First-principles data

Task: estimate the r2SCAN+rVV10//rev-vdW-DF2 result for atomic Al adsorbed on Al/Ni-terminated NiAl(110) precovered with 3.2 I per nm² (0.94 nm² cell) (remark: the same calculation in rev-vdW-DF2 missed its lab check on clean surfaces).
Answer: formation energy referenced to solid Al 0.21 eV and E_ads − E_ads(clean surface), positive if weaker -0.06 eV

Q: What does r2SCAN on r2SCAN+rVV10 geometries give for the reaction Si-Si + HF → Si-F + H-Si of one molecule with one Si-Si bond in a-SiOₓ (x = 1.5, Si₄₄O₆₆ model) (at one 2.33 Å bond picked as typical, with the attacked Si bonded to 1 O and 3 Si, and the leaving Si to 3 O and 1 Si at angles of 105°, 110° and 115° to the bond) (remark: the same calculation in r2SCAN+rVV10 missed its lab check on reaction energies; the glass is a bond-switching model)?
A: The ΔE_rxn (vs. free molecule + empty glass, negative = favourable) is -0.67 eV.

Q: What does GGA-PBEsol give for rutile SnO₂?
A: The lattice parameter a is 4.772 Å and the unit-cell parameter c is 3.216 Å.
As measured, it has a = 4.728, c = 3.18 Å (powder, X-ray diffraction).

Q: What does transition-state theory on optB88-vdW//r2SCAN+rVV10 give for the reaction [C6H5N]H* + TaCl5 → [C6H5N]TaCl4* + HCl at a full inhibitor layer of aniline (bound by aniline → C6H6N* + ½ H2; 2.6 per nm²) on bare (110) face of molybdenum (1.54 nm² cell, gas at 10 Pa) (remark: not checked against measurements; with estimated vibrations)?
A: The Arrhenius activation energy of the surface reaction starting from the adsorbed state at 400 °C is 1.05 eV, the log10 of the rate constant from the adsorbed state in s⁻¹ at 400 °C is 5.4, the log10 of the rate constant of the reverse reaction in s⁻¹ at 400 °C is 8.4, the Arrhenius activation energy for desorption of the gaseous product at 400 °C is 0.42 eV, the log10 k_des (k_des in s⁻¹) for the gaseous product at 400 °C is 12.1 and the log10 of the reactive sticking coefficient at 400 °C is -5.6.

Q: What does HSE give for Ge on the N site (Ge_N) in β-Si₃N₄ (charge +2, spin 1/2, on the N site with 3 Si at a mean 1.73 Å, about C1 symmetry, nucleus: Si with 3 N at 1.68 to 1.70 Å and 1 Ge at 2.35 Å, 2.35 Å from the atom with the most spin) (remark: this charge is never the stable one)?
A: The net unpaired spin inside the atomic Voronoi polyhedron is 0.153 electrons, the l = 0 projected spin population in the atom's PAW sphere is 0.007 electrons, the atomic p spin population ρ_p (PAW sphere) is 0.043 electrons and the integrated d spin density inside the atomic PAW sphere is 0.029 electrons.

Task: estimate the ωB97X-D3(BJ) result for gaseous Y(OMe)2 (name: dimethoxoyttrium).
Answer: Hirshfeld charge of the yttrium atom 0.62 e, charge on each OCH3 ligand (Hirshfeld) -0.31 e, Hirshfeld N_α − N_β for the Y atom 0.97 and Hirshfeld spin population of each OMe group 0.02

Task: estimate the r²SCAN result for the bound vacancy–phosphorus pair in cubic Cu [No. 225] (P next to 12 Cu).
Answer: net Bader charge of phosphorus -0.54 e and P Bader volume 14.8 Å^3

Task: estimate the r2SCAN+rVV10 on r2SCAN geometries result for one excess Cu atom in hydrogenated a-SiCN at 21 at.% H (mean over cells' lowest sites) (remark: not checked against measurements; the glass is a bond-switching model; charge or spin leaves the guest in some cells; the guest binds to a flaw of the glass in some cells).
Answer: (1+/0) thermodynamic transition level above the valence band edge 1.15 eV

Q: What does DD-r2SCAN give for the N–N complex (N_O–N_O) in A-type La₂O₃ (in its lowest form at each charge) (remark: not checked against measurements)?
A: The charge-state +3 relaxation volume, Fermi level pinned to the valence band edge is 14.6 Å^3 and the V_rel (q = +3, E_F = CBM) is 16.1 Å^3.

Q: What does rev-vdW-DF2 give for Mo(H₂O)N/β-Mo₂N(001) (mixed Mo/N termination)?
A: The sum of net atomic Bader charges over the adsorbate is -0.38 e, the change in work function due to adsorption of one adsorbate per 1.08 nm² is -0.33 eV and the largest harmonic frequency of the adsorbed species is 3585 1/cm.

Q: What does r2SCAN on HSE06 geometries give for Cu on Si's site in Si2N2O [Cmc21] (charge 0, spin 3/2, about C1 symmetry, nucleus: Cu with 1 O at 1.81 Å and 3 N at 1.87 to 1.89 Å, part of the defect and with the most spin) (remark: not checked against measurements)?
A: The nuclear quadrupole coupling constant e²qQ/h of ⁶³Cu is 29.6 MHz.

Q: What does scalar-relativistic r2SCAN give for an isolated pair of neutral He and Co atoms (lowest electronic state found)?
A: The highest occupied molecular orbital energy at a separation of 0.25 Å is -5.44 eV, the highest occupied molecular orbital energy at a separation of 0.3 Å is -5.51 eV, the highest occupied molecular orbital energy at a separation of 0.35 Å is -5.62 eV, the highest occupied molecular orbital energy at a separation of 0.4 Å is -5.76 eV, the highest occupied molecular orbital energy at a separation of 0.45 Å is -5.88 eV and the highest occupied molecular orbital energy at a separation of 0.5 Å is -5.74 eV.

Task: estimate the r2SCAN+rVV10 result for the reaction RuCpEt(CO)2 → Ru(C5H5)Et(CO)* + CO* (RuCpEt(CO)2 = dicarbonyl(cyclopentadienyl)(ethyl)ruthenium) at a full inhibitor layer of bis(dimethylamino)dimethylsilane (bound by SiMe2(NMe2)2 → SiC6H17N2* + ½ H2; 1.9 per nm²) on bare (0001) face of ruthenium (1.57 nm² cell) (remark: not checked against measurements; an unconfirmed saddle; the inhibitors move aside, over an unknown barrier).
Answer: ΔE‡ relative to the separated reactants 0.53 eV, surface reaction barrier starting from the adsorbed state 1.18 eV and shift of the transition-state energy by the inhibitor, inhibited less uninhibited surface, each at its best site 3.69 eV

Task: estimate the r2SCAN+rVV10 result for the reaction Si-OH + HF → Si-F + H2O of one molecule with one Si-OH bond in amorphous SiO2 with one OH group to six Si (modelled as Si36O75H6) (at one 1.62 Å bond picked for a low transition state, with the attacked Si bonded to 4 O, and the leaving O to 1 H and 1 Si at an angle of 122° to the bond, before the molecule comes) (remark: the glass is a bond-switching model).
Answer: net charge on the attacked Si by Bader partitioning 3.26 e and net Bader charge on the departing O -1.47 e

Task: estimate the RPBE-D3//r2SCAN+rVV10 result for XeF₂-adsorbed α-cristobalite SiO₂ (101) surface, 4.9 single silanol groups/nm² (coverage 0.61 per nm², intact) (remark: the same calculation in r2SCAN+rVV10 missed its lab check; at best metastable, as a reacted form is lower in r2SCAN+rVV10).
Answer: electronic adsorption energy ΔE_ads, exothermic negative -0.44 eV

Task: estimate the dielectric-dependent range-separated hybrid r2SCAN result for Se vacancy in freestanding monolayer 1T-SnSe₂.
Answer: charge state with the lowest formation energy at midgap E_F 1 e, highest stable charge state 2 e and minimum stable charge state 0.00 e